compound & symmetry & case & theory & result & observed \\
\hline
BaMn$_2$N$_2$ & I4/mmm, tetragonal & - & r2SCAN, averaged at 300 K & average effective mass of holes 1.27 m0 & - \\
CuC$_4$N$_3$ & P1, triclinic & - & DD-r2SCANH with spin-orbit coupling & offset of the lowest direct gap above the band gap computed with DD-r²SCANH 0.06 eV & - \\
La2IrPtP2 & Imm2 & no spin & r2SCAN meta-GGA & V/N 21 Å^3/atom & - \\
KNaB$_2$C$_2$N$_2$H$_6$ & P$\bar{3}$m1, trigonal & - & HSE06 hybrid DFT & magnetic moment 0.0 Bohr magnetons per atom & - \\
VO$_2$(ClO$_2$) & Cmc2$_1$, orthorhombic & - & r2SCAN, of the electrons alone, at long wavelengths & Δn 0.686; refractive index 2.246 & - \\
ScMgAu$_2$ & Fm$\bar{3}$m, cubic & - & DFT (PBEsol) & E$_f$ -0.8 eV/atom & - \\
LiCu$_3$Be$_2$ & P4/mmm, tetragonal & - & r2SCAN meta-GGA & magnetic moment 0.0 Bohr magnetons per atom & - \\
Si2CN2H2 & Cmc21 & - & r2SCAN meta-GGA & V/N 9 Å^3/atom & - \\
AlSnO$_3$ & P$\bar{3}$1m, trigonal & - & HSE06 hybrid DFT & calculated direct gap E$_g$^dir 3.55 eV & - \\
CsRbPd$_2$Te$_4$ & C222$_1$, orthorhombic & temperature: 400 & Boltzmann equation in r2SCAN+rVV10 & directionally averaged lattice thermal conductivity κ$_L$ at 400 K from the r2SCAN phonon BTE 0.24 W/m·K; lattice thermal conductivity along the least conductive direction at 400 K (BTE, r2SCAN) 0.18 W/m·K; ratio of largest to smallest principal lattice thermal conductivity at 400 K from the phonon Boltzmann equation at the r²SCAN level 1.59; average relative linewidth ⟨Γ/ω⟩ at 400 K from the r2SCAN phonon Boltzmann equation 7.3 %; relative coherence contribution to the lattice thermal conductivity at 400 K (BTE, r2SCAN) 50 % & - \\
Zr$_2$B$_2$C & P6$_3$/mmc, hexagonal & - & r2SCAN meta-GGA & E$_f$ -1.0 eV/atom & - \\
Sb$_2$SiO$_5$ & C2/c, monoclinic & - & r2SCAN meta-GGA & magnetic moment 0.0 Bohr magnetons per atom & - \\
Pd$_2$TlH$_2$ & I4/mmm, tetragonal & - & a learned potential, on a structure that the potential relaxed and DFT didn't & equilibrium volume V$_0$ from ML force field relaxation only (no DFT relaxation) 11.37 Å^3/atom; ΔE$_f$ with both energy and relaxation from an ML potential instead of DFT -0.068 eV/atom; MLIP energy above competing phases (MLIP-relaxed structure, no DFT relaxation) 164 meV/atom & - \\
BaAu2S2 & I41/amd & - & r2SCAN+rVV10 & V/N 26 Å^3/atom & volume = 26.10 Å³/atom (293 K, diffraction) \\
K$_2$Nb$_2$Si$_3$O$_{12}$ & P2$_1$3, cubic & - & DFT (PBEsol) & V/N 14 Å^3/atom & - \\
LiCu$_2$VS$_4$ & Fmm2, orthorhombic & - & r2SCAN, from the elastic constants & polycrystalline P-wave velocity V$_P$ 3.88 km/s; v$_t$ (polycrystal) 2.15 km/s; Debye temperature θ$_D$ calculated from elastic constants 234 K & - \\